Simulation summary

When PtWSe4 (No. 10) is calculated with rev-vdW-DF2, the mass per unit volume is 8.917 g/cm^3, the average nearest-neighbor distance is 2.542 Å, the unit-cell parameter a is 5.555 Å, the length of lattice vector b is 3.545 Å, the c is 6.574 Å and the β (conventional cell) is 91.86 °.
We ran DFT-r2SCAN on Fe4CoNi (No. 38) (+2.25% shear strain between [010] and [100]) and found that its calculated band gap is 0.0 eV.
When ordered Ta0.5Nb0.5N (No. 51) is calculated with DFT-PBEsol, the min. optical phonon freq. at Γ (imag. as negative) is 135.6 1/cm.
When ZrSi3O8 (No. 143) (at 1.5 GPa) is calculated with DFT-r2SCAN, the unit-cell parameter a is 5.135 Å, the c is 9.134 Å, the mass per unit volume is 2.417 g/cm^3, the average nearest-neighbor distance is 1.637 Å and the average distance from the Zr site to its 4 nearest neighbors is 1.950 Å.
When YScAlN3 (No. 156) is calculated with DFT-HSE06, the calculated band gap is 1.3 eV.
We ran MACE-MPA-0 (machine-learned potential) on a freestanding sheet of MoSSe (-0.75% uniaxial strain in its plane, at right angles to a shortest lattice vector) and found that its elastic strain energy is 0.720 meV per atom and its 2D uniaxial stress σ (positive in tension) is -1.008 N/m.
Experimentally, SnSe2 (1T, CdI2-type, P-3m1) has a Debye temperature of 180 K (powder, calorimetric, low-temperature heat capacity). When SnSe2 (No. 205) is calculated with PET-OMat-S (machine-learned potential) (remark: doubtful: the cell is unstable against strain in DFT), the polycrystalline longitudinal elastic wave velocity vl is 3.344 km s⁻¹, the transverse elastic wave velocity in the polycrystal is 1.170 km s⁻¹ and the Debye temperature derived from elastic moduli is 133.3 K.
When Y3ScO6 (R3) is calculated with DFT-PBE, the average volume per atom is 14 Å^3/atom.
When a freestanding sheet of TaWS3Se is calculated with r2SCAN+rVV10 (remark: doubtful), the WF is 5.8 eV.
We ran DFT-PBEsol on LiNi3Cu3Sn (No. 38) (-0.8% biaxial strain in the (100) plane) and found that its average volume per atom is 12 Å^3/atom.
When HfZr2VN4 (No. 25) (spins alternating (010) planes) is calculated with DFT-PBE, the mass per unit volume is 8.537 g/cm^3 and the average nearest-neighbor distance is 2.215 Å.
When In3AlP3Sb (No. 38) is calculated with DFT-PBE, the calculated smallest direct gap is 0.165 eV.
When Fe6PtNi (P4/mmm) (+2% biaxial strain in the (001) plane) is calculated with TPSS, the net magnetic moment μ is 2.2 μ_B/atom.
When GaAl5P6 (No. 25) is calculated with DFT-r2SCAN, the static relative permittivity is 10.
We ran revPBE on Pb2ZrTiO6 (No. 123) (at 5 GPa) and found that its calculated smallest direct gap is 2.386 eV.
When Ge2SbAlTe5 (No. 156) is calculated with optB86b-vdW (remark: doubtful: so small a gap may close between the k-points), the calculated band gap is 0.0 eV.
Experimentally, unstrained LaCrGe3 (P63/mmc) has a volume of 19.20 Å³/atom (295 K, diffraction). When LaCrGe3 (No. 194) (+3% biaxial strain in the (10-10) plane) is calculated with PET-OMat-S (machine-learned potential), the average volume per atom is 20 Å^3/atom.
When W3MoS5Se3 (No. 6) (at 4 GPa) is calculated with rev-vdW-DF2 (remark: doubtful), the average electron effective mass is 0.79 m_e.
We ran DFT-PBEsol on La2TiFeO6 (R-3) (+2% biaxial strain in the (0001) plane, other dimensions held) and found that its net magnetic moment μ is 0.4 μ_B/atom.
We ran PET-OMAD-S (machine-learned potential) on TlInSeTe (Ima2) (remark: without LO-TO splitting) and found that its ω_max(Γ) is 211 1/cm.
We ran DFT-PBE on ordered KBr0.5I0.5 (No. 123) (remark: without LO-TO splitting) and found that its ω_max(Γ) is 132 1/cm.
When LaCrGe2 (No. 63) (+3.38% shear strain between [100] and [001]) is calculated with DFT-PBEsol, the average nearest-neighbor distance is 2.662 Å, the shortest Cr–X distance (X in the first shell) is 2.450 Å and the distance from chromium to the furthest atom in its first coordination sphere is 2.479 Å.
Experiment gives unstrained PtSe2 (P-3m1) a volume of 20.18 Å³/atom (diffraction). When 1T-PtSe2 (P-3m1) (+1% biaxial strain in the (0001) plane) is calculated with PBE+D3(BJ), the average volume per atom is 20 Å^3/atom.
When HfSSe (No. 156) (+0.5% biaxial strain in the (0001) plane) is calculated with GW (G₀W₀@PBE), the calculated smallest direct gap is 2.516 eV.
We ran DFT-PBE on AuCuSn2 (Pnnm) and found that its DOS within ~0.2 eV of EF is 0.324 states/eV per atom.
We ran DFT-PBEsol on Al4PAs2Sb (No. 25) (remark: doubtful) and found that its mean electronic dielectric constant ε∞ is 10.11.
We ran DFT (LDA) on WS2 (P63/mmc) (+2.4% biaxial strain in the (0001) plane) and found that its elastic strain energy is 18.26 meV per atom and its mean in-plane normal stress in the tension-positive convention is 6.946 GPa.
When NbCoAl2 (No. 123) (+2.25% shear strain between [110] and [001]) is calculated with PET-OMat-S (machine-learned potential), the elastic strain energy is 2.324 meV per atom and the shear component of the stress tensor is 2.264 GPa.
When Mo2GaC MAX phase (P63/mmc) (-1.2% biaxial strain in the (11-20) plane) is calculated with DFT-PBEsol, the DOS within ~0.2 eV of EF is 0.547 states/eV per atom, the elastic strain energy is 4.476 meV per atom and the mean in-plane normal stress in the tension-positive convention is -4.546 GPa.
When VBrCl (Cm) (+1% uniaxial strain along [100], other dimensions held) is calculated with PBE+D3(BJ), the net magnetic moment μ is 0.0 μ_B/atom.
When SbNi2GaO6 (No. 146) is calculated with DFT-r2SCAN, the calculated band gap on the k-point mesh, which may exceed the true gap (0 if below 0.1 eV) is 1.23 eV.
We ran DFT (LDA) on a sheet of PbO (+6% uniaxial strain in its plane, at right angles to a shortest lattice vector, other dimensions held) and found that its VBM depth below vacuum is 4.9 eV.